First-principles data

We ran LDA on W and found that its electronic DOS in a window of about ±0.4 eV centered on the Fermi energy is 0.492 states/eV per atom, its isotropic shear modulus μ (Hill approximation) is 159.5 GPa, its polycrystalline Young's modulus (Hill) is 413.1 GPa, its elastic modulus C11 is 567.5 GPa, its elastic modulus C12 is 220.8 GPa and its elastic modulus C44 is 150.9 GPa. In the lab, W (Im-3m) shows a shear modulus of 160 GPa (298 K, annealed), a Young's modulus of 387 GPa (bcc alpha-W, surface Brillouin spectroscopy), a C11 of 501 GPa (cubic, single crystal, 293 K), a C12 of 204.5 GPa (single crystal, 298 K) and a C44 of 152.7 GPa (single crystal, 293 K, ultrasonic).

When LaB5C in P4mm is calculated with LDA, the electronic DOS in a window of about ±0.4 eV centered on the Fermi energy is 0.225 states/eV per atom.

When the point defect H_N (site 4 of 4) in Ti3Mo5N8 in Pmm2 (6.25% H) is calculated with r2SCAN+rVV10, the electronic DOS in a window of about ±0.4 eV centered on the Fermi energy is 0.344 states/eV per atom.

We ran r²SCAN on TiVO4 in Cmmm and found that its electronic DOS in a window of about ±0.4 eV centered on the Fermi energy is 0.385 states/eV per atom, its spin polarisation near the Fermi level is 99.42 % and its maximum site-projected spin moment is 0.795 Bohr magnetons.